DFT results

| Compound | Symmetry | System | Functional | Remark | Result | measured |
|---|---|---|---|---|---|---|
| Al5Hf | Cmmm | uniaxially strained by +2% along [001] | TPSS | - | volume per atom 17 Å3/atom | - |
| OsY3Zn2 | P4/mmm | - | HSE06 | - | minimum optical phonon frequency ω_min at the Γ point (imaginary modes negative) 77.73 cm^-1 | - |
| F6In2MgZn | Fm-3m | - | HISS+SOC | - | B0 79 GPa | - |
| Mo3PtSe8 | R-3 | - | MACE-MPA-0 (machine-learned potential) | without LO-TO splitting | highest phonon wavenumber at q = 0 (without LO–TO splitting) 171 cm^-1 | - |
| In3N7Sc4 | R-3m | - | PBEsol | - | CBM effective mass 0.38 m_0 | - |
| B2TiW | Amm2 | - | SevenNet-l3i5 (machine-learned potential) | - | ΔHf -0.8 eV/atom | - |
| Ge2Lu2O7 | C2/m | - | SCAN+rVV10 | - | CBM effective mass 0.40 m_0 | - |
| BeTe | P4_2/mnm | under an applied pressure of 2 GPa | RS-DDH | - | calculated energy band gap 2.7 eV | BeTe (F-43m) at ambient pressure: band gap = 2.8 eV (indirect) |
| RbScMgBr6 | P312 | - | PBEsol | doubtful | CBM effective mass 2.65 m_0 | - |
| MnPt | Pmma | - | r²SCAN+rVV10 | - | N(E) within ~0.4 eV of EF 0.373 states/eV per atom; maximum local spin moment 4.128 Bohr magnetons | MnPt (ordered): ordered moment = 4.3 μB (for Mn, neutron diffraction) |
| AlCd2NaS4 | I-42m | - | r2SCAN | without LO-TO splitting | highest phonon wavenumber at q = 0 (without LO–TO splitting) 442 cm^-1 | - |
| P2S | P2_1/m | - | PET-OMat-S+D3(BJ) (machine-learned potential) | - | G_VRH 25.11 GPa; E_Hill 60.29 GPa; νH 0.200 | - |
| Cl4Pb | C2/c | under an applied pressure of 1.5 GPa | rVV10 | without LO-TO splitting | highest phonon wavenumber at q = 0 (without LO–TO splitting) 313 cm^-1 | - |
| GeSe2Sn2Te | P3m1 | - | rev-vdW-DF2 | - | directionally averaged hole effective mass (harmonic mean) 0.224 m_0 | - |
| Cu2ZnSnS4 | I-4 | -1.5% uniaxial strain along [001] | PBEsol | - | volume per atom 19 Å3/atom | unstrained Cu2ZnSnS4 (I-4): volume = 20.02 Å³/atom (293 K, diffraction) |
| CoLa3Sn | Pm-3m | (111)-plane biaxial strain: -1.6% | PBEsol | - | N(E) within ~0.2 eV of EF 0.759 states/eV per atom; strain energy per atom 5.263 meV/atom; average in-plane stress (tensile positive) -1.891 GPa | - |